We ran r2SCAN meta-GGA on Nd3Sc2Ga3O12 (Ia-3d, No. 230) and found that its formation energy is -3.21 eV per atom. When Ca2MgTeSe2 (Immm, No. 71) is calculated with r2SCAN+rVV10, the volume is 25.9 Å³ per atom. When the (10-14) surface of W2O3 (tungsten(III) oxide) (R-3c, No. 167) is calculated with r2SCAN+U, the surface energy is 1.83 J/m². We ran HSE06 hybrid DFT on ordered Na0.5Li0.5NbTe2 (Pnnm, No. 58) and found that its theoretical least direct gap is 1.00 eV and its theoretical band gap with spin-orbit coupling is 0.86 eV. When the (107) surface of Ta2WAu2 (I4/mmm, No. 139) is calculated with r2SCAN+rVV10, the surface energy is 2.75 J/m². When the (10-11) surface of BaNi2P4 (P6222, No. 180) (no spin) is calculated with r2SCAN meta-GGA, the surface energy is 0.74 J/m². We ran HSE06 hybrid DFT on ThCN (C2/m, No. 12) and found that its theoretical band gap is 2.57 eV. When the (001) surface of La18OTe35 (Pm, No. 6) is calculated with r2SCAN meta-GGA (remark: on the OTe8 side of (001), N next to La, H to La and O), the barrier to splitting adsorbed NH3 in r2SCAN is 0.55 eV and the transition-state energy for splitting NH3 in r2SCAN is -0.56 eV. We ran r2SCAN+D4 on La6(OH)As5F (P2/m, No. 10) (no spin) and found that its theoretical band gap is 0.00 eV. When RbCdBr3 (rubidium cadmium bromide) (Pnma, No. 62) is calculated with r2SCAN+rVV10, the formation energy is -1.46 eV per atom. Experiment gives RbCdBr3 (Pnma) a formation enthalpy of -727 kJ/mol (by solution calorimetry). We ran TASK on YSc3O6 (Ia-3, No. 206) and found that its theoretical excess of the least direct gap over the band gap in TASK is 0.07 eV. We ran r2SCAN meta-GGA on Sc2HfPd2Sn (I41/amd) and found that its bulk modulus is 117 GPa. We ran r2SCAN+rVV10 on the (130) surface of Ba2NbSi2 (Ibam) and found that its work function is 1.79 eV. When TaS2Cl2 (Fddd) is calculated with r2SCAN meta-GGA, the volume is 21.8 Å³ per atom. We ran r2SCAN meta-GGA on the (0001) surface of Zr6Hg6C5 (P-3m1, No. 164) (remark: on (0001), next to Hg) and found that its barrier to splitting gaseous H2 in r2SCAN is 1.83 eV, its transition-state energy for splitting H2 in r2SCAN is 1.83 eV and its energy of H2's fragments side by side in r2SCAN is 1.44 eV. We ran HSE06 hybrid DFT on PdSeS (P212121, No. 19) and found that its theoretical band gap is 0.81 eV. Experiment gives PdSeS (alloy, Pbca) a band gap of 0.65 eV. We ran r2SCAN+rVV10 on Mo2SeS3 (P3m1) and found that its density is 5.44 g/cm³, its energy above competing phases is 7 meV/atom and its cohesive energy is 4.91 eV/atom. We ran r2SCAN meta-GGA on the (011) surface of ReFeP (Pnma, No. 62) (no spin) and found that its surface energy is 2.84 J/m². We ran r2SCAN meta-GGA on interstitial He in Y5Pd14 (P-1) and found that its change of the cell's net moment with one He atom added is 0.00 μB. When CuCo2O4H (P321) (no spin) is calculated with r2SCAN+U, the formation energy is -1.12 eV per atom. When SrCa2F6 (I4/mmm) is calculated with HSE06 hybrid DFT, the theoretical least direct gap is 9.33 eV. We ran r2SCAN meta-GGA on CsRbSc6Hf8N16 (P2/m) and found that its density is 8.76 g/cm³, its energy above competing phases is 27 meV/atom, its cohesive energy is 6.68 eV/atom and its states at Fermi level is 0.14 per eV per atom. When Pt2PdSi (Pnma, No. 62) is calculated with r2SCAN meta-GGA, the shear modulus is 43 GPa and the Young's modulus is 119 GPa. When the (221) surface of Tm2InSi2 (P4/mbm) is calculated with r2SCAN meta-GGA, the surface energy is 1.11 J/m².